DFT results

With HSE06@PBE, we obtain for cubic strontium fluoride(110) in No. 225 (16.3 Å film) an ionisation energy of 8.25 eV. In experiments on SrF2 (Fm-3m), the ionisation energy is 10.96 eV (printed as work function, Fermi energy plus half the gap).
With PBE, we obtain for wurtzite lithium chloride a lattice parameter a of 3.933 Å, a unit cell dimension c of 6.285 Å, a density ρ of 1.672 g/cm3, a ⟨d<sub>NN</sub>⟩ of 2.390 Å and a minimum distance between any two atoms of 2.390 Å. Measurements on LiCl (Fm-3m) find a density of 2.07 g/cm³ (theoretical density). Measurements on LiCl (P63mc) find a = 3.852, c = 6.118 Å (film, 223 K, powder X-ray diffraction).